Crystal; Space group; Case; Functional; Remark; Result; lab value
MgCuSnS4; Imma; Sb substituting for Mg, 1 in 4; DFT-PBEsol; -; density of states within about 0.4 eV of the Fermi energy 0.404 states/eV per atom; -
Li2Se2Sr; P-3m1, #164; (11-20) surface plane, 6.4 Å film; DFT-r2SCAN; -; ionisation energy 4.85 eV; -
CTi2; I4_1/amd, #141; -; DFT-r2SCAN; -; density of states within about 0.4 eV of the Fermi energy 0.493 states/eV per atom; -
Ag4RuY5; -; (101)-cut slab, about 10 Å thick (on the ordered crystal's own axes), with Zn for the outermost Ag; DFT-r2SCAN; -; density of states within about 0.2 eV of the Fermi energy 0.715 states/eV per atom; -
Al3Pt2; P-3m1, #164; W on the Al site (11-fold site), 1 in 27; DFT-r2SCAN; -; "unit-cell parameter a 4.215 angstrom; c 5.206 angstrom; average bond length at the dopant site (11 nearest neighbors) 2.816 angstrom; volume change per atom 0.529 %"; -
CuMo2Ru; P4mm, #99; (110) surface plane, 9.0 Å film; HISS; -; density of states within about 0.2 eV of the Fermi energy 0.599 states/eV per atom; -
WTi2VC4; -; (11-20) film, about 8 Å thick, with Hf for the outermost Ti; DFT (LDA); -; density of states within about 0.2 eV of the Fermi energy 0.370 states/eV per atom; -
MnOF2; P21/c; (010) surface, 7.4 Å film; DFT-PBEsol; -; surface energy γ 0.22 J m⁻²; -
Al4GaIn3P8; Pm, #6; -; DFT-PBEsol; -; "calculated widest gap in the density of states around E_F 1.250 eV; calculated HOMO-LUMO energy gap ΔE_HL 1.250 eV"; -
CCrTi; R3m, #160; (11-20) surface plane, 5.9 Å film; MS-B86bl; -; work function φ 3.06 eV; -
ZnP2; Pna21; -; r2SCAN+D3(BJ); -; V/N 19.3 Å³ per atom; ZnP2 (P41212): volume 19.99 Å³/atom (diffraction)
BiPt9Sn2; P4/mmm, #123; neutral Sn antisite on the Pt site (site 3 of 4), 24-atom cell, from the pure elements; optPBE-vdW; doubtful: it includes the strain energy of another functional's geometry; energy of formation 2.27 eV; -
Al8CaFe4; C2/m, #12; neutral N at an interstitial site, 26-atom cell; PBEsol+DMFT; -; "largest lasting magnetic moment of any d shell in the paramagnetic regime 1.026 μ_B; instantaneous d-shell moment (maximum over sites) 1.925 μ_B"; -
AuBa2Pd4Sn3; P-4m2, #115; -; DFT-HSE06; -; formation energy per atom -0.77 eV/atom; -
C2Hf4N3Zr; C2/m, #12; (110) surface plane, 9.1 Å film; DFT-r2SCAN; -; surface energy γ 3.29 J m⁻²; -
Nb2S3Se5W2; Pm, #6; neutral vacancy on the W sublattice (next to 2 S and 4 Se), 24-atom cell; rSCAN; -; density of states within about 0.4 eV of the Fermi energy 0.292 states/eV per atom; -